r²SCAN gives 1T-PdSe2 ([0001] axis strained uniaxially by +2%) a volume of 20.8 Å³/atom. Measurements on unstrained PdSe2 (Pbca) find a volume of 21.20 Å³/atom (diffraction).
GGA-PBEsol gives YHg2 (space group P6/mmm) a lowest optical phonon at the zone centre (negative if imaginary) of 40.94 cm⁻¹.